Simulation summary

crystal, space group, case, measured, theory, remark, result
rock-salt LiCl, Fm-3m, -, "band gap 9.4 eV (rock salt, mostly low-temperature values)", PBE+D3(BJ), -, calculated minimum direct energy gap 6.655 eV
trigonal CoFeNi, "P3m1, No. 156", -, -, DFT (PBEsol), -, lattice parameter a 2.457 Å; c-axis lattice parameter 6.097 Å; mass density 9.036 g/cc; avg. NN distance rNN 2.457 Å; shortest Co–X distance (X in the first shell) 2.457 Å; longest Co–X distance (X = first-shell neighbor) 2.496 Å
orthorhombic O4TiZr, "Cmmm, No. 65", "+1.5% strain along the [001] axis, no transverse cell relaxation", "unstrained O4TiZr (zirconium titanate, Zr/Ti disordered, Pbcn): highest zone-centre phonon 790 cm⁻¹ (powder, Raman spectroscopy)", rigid-ion Morse (force field), without LO-TO splitting, highest phonon wavenumber at q = 0 (without LO–TO splitting) 894 cm⁻¹
monoclinic GeHfO4, "P21/c, No. 14", -, -, revPBE, doubtful: it includes the strain energy of another functional's geometry, formation energy from the elements -2.3 eV/atom
tetrataenite (FeNi), -, uniaxial [001] strain of -0.75%, -, revPBE, -, calculated energy band gap 0.0 eV
monoclinic Ge4HfO8Sn, "P2/m, No. 10", -, -, r2SCAN meta-GGA, -, mass density 5.884 g/cc; avg. NN distance rNN 1.989 Å; lattice parameter a 7.122 Å; lattice parameter b 3.122 Å; c-axis lattice parameter 9.083 Å; lattice parameter β (conventional cell) 90.03 deg
tetragonal Al2BiLaO6, "P42/mcm, No. 132", -, -, PET-OMat-S (machine-learned potential), -, cell volume per atom 11 Å3/atom
orthorhombic Fe4O12SeTe, "Cmmm, No. 65", -, -, PET-OMat-S (machine-learned potential), -, cell volume per atom 11 Å3/atom